DFT results

Task: estimate the r²SCAN0 result for potassium lutetium double phosphate (K3Lu(PO4)2) (P-3, trigonal) (remark: without LO-TO splitting).
Answer: highest optical phonon frequency at Γ 1190 1/cm

Task: estimate the DFT (r2SCAN) result for zinc-blende gallium arsenide (remark: without LO-TO splitting).
Answer: highest optical phonon frequency at Γ 265 1/cm
Measurements on GaAs (F-43m) find a highest zone-centre phonon of 267.5 cm⁻¹ (zone-centre TO phonon).

Q: What does DFT (r2SCAN) give for gadolinium borate (GdBO3) (C2/c, monoclinic) (remark: without LO-TO splitting)?
A: The highest optical phonon frequency at Γ is 1186 1/cm.

Q: What does hybrid DFT (HSE06) give for CaZnO2 (Pmc21, orthorhombic) (remark: without LO-TO splitting)?
A: The highest optical phonon frequency at Γ is 559 1/cm.

Q: What does hybrid DFT (HSE06) give for MgCd2S3 (Cmc21, orthorhombic) (remark: without LO-TO splitting)?
A: The highest optical phonon frequency at Γ is 337 1/cm.

Q: What does r²SCANh give for La3BiO7 (Cmcm, orthorhombic) (remark: without LO-TO splitting)?
A: The highest optical phonon frequency at Γ is 670 1/cm.

Q: What does r²SCAN+rVV10 give for AlGeTe3 (P-31m) (remark: without LO-TO splitting)?
A: The highest optical phonon frequency at Γ is 293 1/cm.

Q: What does r²SCAN+U give for CdNi2TeO6 (R3, rhombohedral) (remark: without LO-TO splitting)?
A: The highest optical phonon frequency at Γ is 686 1/cm.

Q: What does DFT (r2SCAN) give for Sr2Si5N8 (Pmn21, orthorhombic) (remark: without LO-TO splitting)?
A: The highest optical phonon frequency at Γ is 1159 1/cm.

Q: What does DFT (r2SCAN) give for Na2CaP4O12 (P4/nbm, tetragonal) (remark: without LO-TO splitting)?
A: The highest optical phonon frequency at Γ is 1277 1/cm.

Task: estimate the r²SCAN0 result for Ba2Sn3O8 (P21/m) (remark: without LO-TO splitting).
Answer: highest optical phonon frequency at Γ 848 1/cm

Task: estimate the DFT (r2SCAN) result for SmScO3 (Pnma) (remark: without LO-TO splitting).
Answer: highest optical phonon frequency at Γ 668 1/cm
As measured, SmScO3 (Pnma) has a highest zone-centre phonon of 665 cm⁻¹ (295 K, polarized Raman).